Simulation summary

wurtzite aluminum antimonide (-0.5% biaxial strain in the (0001) plane) was studied in SevenNet-l3i5 (machine-learned potential), where its cell volume per atom equals 30.1 Å³ per atom. In experiments on unstrained AlSb (F-43m), the volume is 28.86 Å³/atom (diffraction).

Within PW91, rhombohedral ScInN2 [R-3m] (remark: doubtful) is found to have a hole conductivity effective mass (directional harmonic mean) of 0.427 m0.

tetragonal BaSrZr2O6 [P4/mmm] (+2% biaxial strain in the (001) plane) was studied in HSE06@PBE, where its theoretical band gap equals 4.96 eV.

Within SevenNet-0 (machine-learned potential), AgP2 [P21/c] (+3% shear strain between [001] and [010]) (remark: without LO-TO splitting) is found to have a maximum zone-center phonon frequency (no LO-TO splitting) of 346 cm-1.